DFT results

hexagonal Pt2Zn3 (space group P6_3/mmc, no. 194) / PET-OMat-S (machine-learned potential) / volume: 18 Å³ per atom
cubic Sr2TiSnO6 (space group Fm-3m, no. 225), +2% biaxial strain parallel to (001) / DFT (PBE) / calculated band gap: 2.8 eV
AgMg2GaSe4 (space group Pmn21), +1.2% biaxial strain in the (010) plane / r2SCAN meta-GGA / calculated smallest direct gap: 1.965 eV
monoclinic HfO2 / DFT (PBEsol) (remark: doubtful: it includes the strain energy of another functional's geometry) / formation energy: -3.7 eV per atom; vs experimental value: formation enthalpy = -1145 kJ/mol (298 K, Barin thermochemical tables)
hexagonal AlB2 (space group P6/mmm, no. 191), keeping the MgB2 lattice / SevenNet-0 (machine-learned potential) / elastic constant C11: 344.3 GPa / elastic constant C12: 170.1 GPa / elastic constant C13: 4.18 GPa / elastic constant C33: 91.45 GPa / elastic constant C44: -39.44 GPa
orthorhombic ordered Mg0.25Zn0.75Cl2 (space group Immm, no. 71) / AM05 (remark: doubtful: it includes the strain energy of another functional's geometry) / formation energy: -1.2 eV per atom
orthorhombic YCrO3, AFM, alternating (001) planes / DFT (PBE) / magnetic moment: 0.0 μB per atom
cubic TaGe (space group F-43m, no. 216) / RPBE / volume: 26 Å³ per atom
Sc3InN4 (space group Pm-3m) / DFT-LDA / volume: 11 Å³ per atom
tetragonal SnCdSeTe (space group P4mm, no. 99) / DFT-LDA / calculated band gap: 0.0 eV
CsCl-type TiZn / MACE-MPA-0 (machine-learned potential) / volume: 15 Å³ per atom
orthorhombic TlRbAu2O4 (space group Amm2, no. 38) / DFT-LDA (remark: doubtful: it relaxed to a cell whose proportions differ from the given one's by over 8%) / formation energy: -0.8 eV per atom
anti-CdCl2-type Cs2O, -2.25% biaxial strain parallel to (0001) / PET-MAD-S 1.6 (machine-learned potential) (remark: doubtful: it relaxed to a cell whose proportions differ from the given one's by over 8%) / volume: 32 Å³ per atom; vs experimental value: unstrained Cs2O (R-3m): volume = 33.10 Å³/atom (diffraction)
MoSSe (space group P-3m1) / rev-vdW-DF2 / volume: 19 Å³ per atom
LaBi2 (space group Cmmm) / DFT (PBEsol) / volume: 31 Å³ per atom
HfWN2 (space group P-6m2) / DFT (PBEsol) / volume: 11 Å³ per atom